Simulation summary

Compound; Symmetry; Theory; Average volume per atom [Å³ per atom]; measured
K2SO4; Pnma; r²SCAN; 15; volume 15.17 Å³/atom (15 K, diffraction)